Within AM05, the As$_\text{P}$ defect in zinc-blende boron monophosphide (1-in-16 replacement) is found to have a calculated largest gap near E$_{F}$ of 1.232 eV and a calculated occupied-unoccupied gap of 1.232 eV. In the lab, undoped BP (F-43m) shows a band gap of 2.0 eV (298 K).

The V$_\text{O}$[0] defect (site 3 of 4) in akdalaite (HAl$_{5}$O$_{8}$) (28-site supercell) was studied in PBE, where its calculated largest gap near E$_{F}$ equals 2.705 eV and its calculated occupied-unoccupied gap equals 2.705 eV.

Within PBE+D3(BJ), a neutral Te vacancy (site 1 of 4) in BiSbSTe2 in P1 (30-atom cell) is found to have a calculated largest gap near E$_{F}$ of 0.427 eV and a calculated occupied-unoccupied gap of 0.427 eV.

The V$_\text{O}$[0] defect in rutile germanium(IV) oxide (48-site supercell) was studied in HSE06@PBE, where its calculated largest gap near E$_{F}$ equals 2.539 eV and its calculated occupied-unoccupied gap equals 2.539 eV. When undoped GeO2 (rutile, P42/mnm) is measured, the band gap is 4.6 eV (single crystal, spectroscopic ellipsometry).

Al substituting for Cd (site 1 of 3) in BeCd3Zn2S6 in P3m1 (1 in 9) was studied in PBEsol, where its calculated largest gap near E$_{F}$ equals 1.206 eV and its calculated occupied-unoccupied gap equals 0.000 eV.

A neutral Zn vacancy in Mg2ZnO3 in P-3m1 (under +3% of biaxial strain in the (0001) plane ({111} on the underlying cubic axes), 24-atom cell) was studied in PBEsol, where its calculated largest gap near E$_{F}$ equals 3.090 eV and its calculated occupied-unoccupied gap equals 0.000 eV.

Within r2SCAN, the C$_\text{N}$ defect (site 1 of 7) in Y$_{2}$Sc$_{2}$In$_{3}$N$_{7}$ in #44 (dopant: C, 14.3%) (remark: doubtful: the moment doesn't fit the electron count, so bands are partly filled on this k-mesh) is found to have a calculated largest gap near E$_{F}$ of 0.397 eV and a calculated occupied-unoccupied gap of 0.000 eV.

Within PBE, the S$_\text{Cl}$ defect in PbFCl-type lanthanum oxide chloride (1-in-8 replacement) is found to have a calculated largest gap near E$_{F}$ of 3.065 eV and a calculated occupied-unoccupied gap of 0.337 eV.

Within LDA, GeSiO$_{4}$ in #20 is found to have a calculated largest gap near E$_{F}$ of 4.245 eV and a calculated occupied-unoccupied gap of 4.245 eV.

The Cu$_\text{Zn}$ defect in ilmenite-type zinc tin trioxide (dopant: Cu, 12.5%) was studied in PW91, where its calculated largest gap near E$_{F}$ equals 0.572 eV and its calculated occupied-unoccupied gap equals 0.000 eV. Experimentally, undoped ZnSnO3 (R-3) has an optical gap of 3.7 eV (at an unstated temperature, by optical absorption).

Within PBEsol, the Hf$_\text{Ti}$ defect in a sheet of CdTiCl$_{6}$ (1-in-4 replacement) is found to have a calculated largest gap near E$_{F}$ of 2.079 eV and a calculated occupied-unoccupied gap of 2.079 eV.

β-trisilicon tetranitride in #176 was studied in HSE06@PBE, where its calculated largest gap near E$_{F}$ equals 5.731 eV and its calculated occupied-unoccupied gap equals 5.731 eV. Experiment gives Si3N4 (amorphous) a band gap of 5.0 eV (298 K).